* zirconium nitride in P6_3/mmc, (10-10) surface plane, 5.5 Å film: PET-OMAD-S (machine-learned potential) surface energy 1.71 J/m²
* Fe2BaSe3 in Pnma: DFT (r2SCAN) (remark: not the ground state) density of states within about 0.4 eV of the Fermi level 0.383 states/eV per atom, spin polarisation near the Fermi level 18.58 %, largest spin moment on one atom 2.996 μB [experiment: ordered moment 2.8 μB (orthorhombic Pnma, powder, for Fe, neutron scattering)]
* copper antimony disulfide in Pnma, (1 0 0) surface plane, 6.0 Å film: DFT (PBEsol) electron affinity 4.77 eV [experiment: CuSbS2 (Pnma): electron affinity 3.43 eV (XPS)]
* AlGaNAs in P3m1, (11-20) surface plane, 7.0 Å film: DFT (PBEsol) ionization potential 4.91 eV
* Zn3S2Se in Imm2: HSE06@PBE calculated widest gap near the Fermi level 2.903 eV, calculated gap between filled and empty levels 2.903 eV
* hexagonal tungsten bronze-type aluminium fluoride, neutral vacant Al site (VAl) (site 2 of 2), 24-atom cell, F-rich: DFT (PBEsol) defect formation energy 3.60 eV
* NbTi2HfO8 in C222: DFT (PBE) mean distance from Nb to its 6 nearest neighbours 2.001 Å
* Ge2SiN4 in P2_1/m, (0 1 0) surface plane, 7.5 Å film: DFT (PBE) (remark: doubtful: it includes the strain energy of another functional's geometry) surface energy 2.14 J/m²
* TiZrN in Cmmm, (0 1 0) surface plane, 3.8 Å film: DFT (PBE) work function 3.48 eV
* K3TaNb2O9 in P4mm: DFT (PBEsol) lattice constant a 3.978 Å, lattice constant c 12.08 Å
* WMoSi4 in P21/m, (010) surface, 6.8 Å film: DFT (PBE) density of states within about 0.2 eV of the Fermi level 0.639 states/eV per atom
* Pt2Co5Fe3 in P4/mmm: DFT (PBE) lattice constant a 2.799 Å, lattice constant c 15.71 Å